According to optB88-vdW, C15 CaIr2 in Fd-3m has a calculated band gap Eg of 0.00 eV. As measured, it has a band gap of 0 eV (a metal, no gap). At the GFN1-xTB (tight binding) level, WMoNb2S2Se6 in Pm (2/2 superlattice) shows a calculated band gap Eg of 0.00 eV. According to vdW-DF2, a 2D form of yttrium monochloride (bilayer, 0° twist, Cl atop Y) has a calculated band gap Eg of 0.00 eV. According to r2SCAN, Al3InAs2P2 in Amm2 (1/1 superlattice) has a calculated band gap Eg of 1.54 eV. At the GW (G₀W₀@PBEsol) level, rock-salt calcium telluride shows a calculated band gap Eg of 2.70 eV. In experiments on CaTe (Fm-3m), the optical gap is 4.1 eV. At the PBE level, SnSiGe2 in P-4m2 shows a calculated band gap Eg of 0.00 eV. At the PBE0@PBE level, MgZnCd2O4 in Cm (1 + 1 superlattice) shows a calculated band gap Eg of 2.65 eV. According to PBE0@PBE, NbTaLiNaO6 in R3 (2/2 superlattice) has a calculated band gap Eg of 5.81 eV.